Formula  Symmetry  Case  measured  Theory  Remark  Result
moissanite-6H (silicon carbide)  -  +1.8% shear deformation between [112̄0] and [11̄00]  unstrained SiC (6H, P63mc): hole mass = 1 m_e  GFN1-xTB (tight binding)  -  hole mass (harmonic mean over directions) 1.029 m_e; energy relative to the unstrained cell 1.563 meV/atom; shear stress 2.463 GPa
SrO  Pm-3m  at 15 GPa  -  PBEsol+D3  doubtful  hole mass (harmonic mean over directions) 0.701 m_e
triclinic PbH₃F₂NOS  P1̄  under 0.5 GPa  -  r2SCAN+D3(BJ)  doubtful  hole mass (harmonic mean over directions) 4.025 m_e
MnS  P42/mnm  at 5 GPa  MnS (Fm-3m) at ambient pressure: ordered moment = 4.54 μB (powder, for Mn, 4.2 K, neutron diffraction)  PBEsol  -  hole mass (harmonic mean over directions) 1.350 m_e; largest spin moment on one atom 3.292 μB
monoclinic Cu₂N₂C₂SO  Pm  -  -  rev-vdW-DF2  doubtful  hole mass (harmonic mean over directions) 1.137 m_e
orthorhombic hafnium dioxide (HfO₂)  Pbcn  +1.5% strain applied along the [001] axis  -  GLLB-SC  doubtful  hole mass (harmonic mean over directions) 1.888 m_e
Ba4HgPb2  R-3m  -  -  r2SCAN  doubtful  hole mass (harmonic mean over directions) 0.848 m_e
Ca2NCl  R-3m  +1.5% shear strain between [1-100] and [11-20]  -  PBEsol  doubtful  hole mass (harmonic mean over directions) 2.239 m_e
MgCd2Te3  C2  +3% shear strain between [100] and [010]  -  PBEsol  doubtful  hole mass (harmonic mean over directions) 0.371 m_e
cubic K₂LiGaF₆ (potassium lithium gallium fluoride)  Fm3̄m  under 5 GPa  -  GLLB-SC  -  hole mass (harmonic mean over directions) 3.063 m_e
triclinic C₅H₁₃N₃O₃  P1̄  (001) in-plane biaxial strain of -2%  -  rev-vdW-DF2  doubtful  hole mass (harmonic mean over directions) 7.486 m_e
tetragonal ordered Zn₀.₅Cd₀.₅Te  P4̄m2  -1.5% strain applied along the [110] axis  -  r2SCAN-L  -  hole mass (harmonic mean over directions) 0.235 m_e
SrBaO4  C2/m  -  -  PBEsol  -  hole mass (harmonic mean over directions) 2.859 m_e; shear modulus (Hill average) 41.29 GPa; Young's modulus (Hill average) 105.9 GPa; Poisson's ratio (Hill average) 0.282; longitudinal speed of sound in a polycrystal 5.028 km/s
orthorhombic Li₂MgI₄ (lithium magnesium iodide)  Cmmm  -  -  PBEsol  doubtful: two programs disagree under PBEsol  hole mass (harmonic mean over directions) 0.644 m_e
trigonal SrBi₂O₆ (strontium bismuth oxide)  P3̄1m  -  -  PBEsol  -  hole mass (harmonic mean over directions) 3.653 m_e
Mg2PN3  Cmc21  +1.2% biaxial strain in the (100) plane  -  mBEEF  -  hole mass (harmonic mean over directions) 1.205 m_e
rhombohedral Sc₄HgAs₄Se  R3m  -  -  PBEsol  doubtful  hole mass (harmonic mean over directions) 2.228 m_e
γ-tellurium dioxide  -  -1% strain applied along the [001] axis  -  SG4  -  hole mass (harmonic mean over directions) 2.960 m_e; median energy of the optical transitions 5.953 eV; energy relative to the unstrained cell 0.292 meV/atom; uniaxial stress, positive in tension -0.407 GPa
orthorhombic strontium hafnate (SrHfO₃)  Cmcm  +2% axial strain along [100] at fixed cross-section  -  PBEsol  -  hole mass (harmonic mean over directions) 2.368 m_e; energy relative to the unstrained cell 2.448 meV/atom; uniaxial stress, positive in tension 2.111 GPa
trigonal GaIn₂Se₂S  P3m1  -  -  r2SCAN+D3(BJ)  -  hole mass (harmonic mean over directions) 0.294 m_e
rhombohedral BiCsSSe  R3m  (0001) in-plane biaxial strain of +1.6%  -  PBEsol  -  hole mass (harmonic mean over directions) 0.781 m_e; energy relative to the unstrained cell 3.086 meV/atom; mean in-plane stress, positive in tension 0.968 GPa
monoclinic PbCd₃S₄ (lead cadmium sulfide)  Cc  -  -  r2SCAN  -  hole mass (harmonic mean over directions) 0.960 m_e; energy relative to the Pm order -9.785 meV/atom
rhombohedral SrB₂S₄  R3̄  (0001) in-plane biaxial strain of +2%  -  PBEsol  -  hole mass (harmonic mean over directions) 1.545 m_e; energy relative to the unstrained cell 4.662 meV/atom; mean in-plane stress, positive in tension 1.885 GPa
monoclinic Tl₂TeS₄  C2/m  -  -  r2SCAN+D3(BJ)  -  hole mass (harmonic mean over directions) 0.523 m_e; shear modulus (Hill average) 10.24 GPa; Young's modulus (Hill average) 26.28 GPa; Poisson's ratio (Hill average) 0.284